Calculated properties

Sc2Pt4Al3 (Cmce) was studied in r2SCAN, where its cell volume per atom equals 17 Å^3/atom. Rb5Te2Br2 (Cmce) was studied in r2SCAN+rVV10, where its cell volume per atom equals 41 Å^3/atom. Within r2SCAN, MgCo6As2P2 (Amm2) is found to have a cell volume per atom of 12 Å^3/atom. As measured, Gd2MgGe2 (P4/mbm) has a volume of 22.77 Å³/atom (diffraction). Gd2MgGe2 (P4/mbm) was studied in r2SCAN, where its cell volume per atom equals 23 Å^3/atom. RbCuIn2Br8 (R-3) was studied in r2SCAN+rVV10, where its cell volume per atom equals 31 Å^3/atom. Fr8AmO6 (R-3) was studied in r2SCAN+rVV10, where its cell volume per atom equals 30 Å^3/atom. Sc5Mg2Ir2Pd (P4/mbm) was studied in r2SCAN, where its cell volume per atom equals 21 Å^3/atom. AgZn6Al3 (P-3m1) was studied in r2SCAN, where its cell volume per atom equals 15 Å^3/atom. In experiments on Cu2(OH)3Cl (Pnma), the volume is 10.48 Å³/atom (diffraction). Within r2SCAN, atacamite (Cu2(OH)3Cl) is found to have a cell volume per atom of 10 Å^3/atom. Cs2ThSe3 (C2/m) was studied in r2SCAN+rVV10, where its cell volume per atom equals 37 Å^3/atom. V4Co2Ir3 (C2/m) was studied in r2SCAN, where its cell volume per atom equals 13 Å^3/atom. Within r2SCAN, SrVHO2 (P4/mmm) is found to have a cell volume per atom of 11 Å^3/atom.